TeZn; GW (G0W0@PBE); computed band gap: 2.26 eV [measured: band gap = 2.2 eV (sphalerite)]
reidite (O4SiZr) [I41/a]; DFT-PBEsol; computed band gap: 4.25 eV [measured: O4SiZr (phase not stated): band gap = 6.5 eV]
Ga3P2As [P3m1]; PBE0; computed band gap: 2.73 eV
rhombohedral GeTe, under biaxial strain of +3% in the (11-20) plane; PBE0@PBE; computed band gap: 0.91 eV [measured: unstrained GeTe (distorted rock salt, R3m): band gap = 0.6 eV]